Computed values

SrAg2SeTe in P3m1 by DFT-LDA (remark: doubtful: the gap is so narrow that the bands may be crossed or inverted) → theoretical band gap Eg 0.14 eV
Ta2PtPd in Cmmm, (001) plane strained biaxially by +1.5%, remaining dimensions unchanged by WC → theoretical band gap Eg 0.00 eV
ordered CdS0.5Se0.5 in P-4m2, (110) plane strained biaxially by +4.5%, remaining dimensions unchanged by DFT-LDA → theoretical band gap Eg 0.36 eV
Ba3NiO4 in R-3c by GW (G0W0@r²SCAN) → theoretical band gap Eg 2.76 eV
Ta3Ti3N4 in P4mm, at the lattice parameters of Ta3W3N4 by r2SCAN meta-GGA → theoretical band gap Eg 0.00 eV
InCu2Sn4 in R-3m, at the lattice parameters of AgCu2Sn4 by r²SCAN+SOC → theoretical band gap Eg 0.00 eV
Zn3Cu in Pmmm by r²SCAN+SOC → theoretical band gap Eg 0.00 eV
chalcopyrite-type CuPN2 by GW (G0W0@PBE) → theoretical band gap Eg 2.61 eV
Zn2ScNO2 in Cmc21 by PBE0 → theoretical band gap Eg 4.13 eV
tetragonal scheelite BVO, (110)-plane biaxial strain: -3% by HSE06 hybrid DFT → theoretical band gap Eg 3.08 eV
PtAl in Pm-3m, at the lattice parameters of PtCu by HSE06 hybrid DFT → theoretical band gap Eg 0.00 eV; vs observed: unstrained PtAl (P213): band gap = 0 eV (a metal, no gap)
NbGaF6 in P312, (0001) plane strained biaxially by +1.6%, remaining dimensions unchanged by WC → theoretical band gap Eg 3.35 eV
NaScO2 in I-42d by HISS → theoretical band gap Eg 6.28 eV
FePdP in P4/nmm by DFT-LDA → theoretical band gap Eg 0.00 eV
Rb2KInI4 in P2/m by HSE06 hybrid DFT → theoretical band gap Eg 3.68 eV
SrPb2O2Br2 in C2/m by rVV10 → theoretical band gap Eg 2.22 eV
H2HgNCl in Pmma, +1% uniaxial strain along [010], other dimensions held by HSE06+D3 → theoretical band gap Eg 3.85 eV
Ir2CuZn4 in Cmmm by HSE06 hybrid DFT → theoretical band gap Eg 0.00 eV
BaS3 (barium trisulfide) in P-421m, at the lattice parameters of BaSe3 by HISS → theoretical band gap Eg 2.85 eV; vs observed: BaS3 (P-421m): band gap = 2.51 eV (nanostructure, diffuse reflectance)
Pt2CoAl in P4/mmm by HSE06 hybrid DFT → theoretical band gap Eg 0.00 eV
Cs2ZrF6 (cesium hexafluorozirconate) in P-3m1 by vdW-DF-C09 → theoretical band gap Eg 6.81 eV
Mg2Zn4S2Te3Se in C2 by HSE06 hybrid DFT → theoretical band gap Eg 2.19 eV
CdBe2S2Se in C222 by HLE17 → theoretical band gap Eg 2.09 eV
CsAuHgTe2 in Cmme by r²SCAN+D3(BJ)-ATM → theoretical band gap Eg 1.05 eV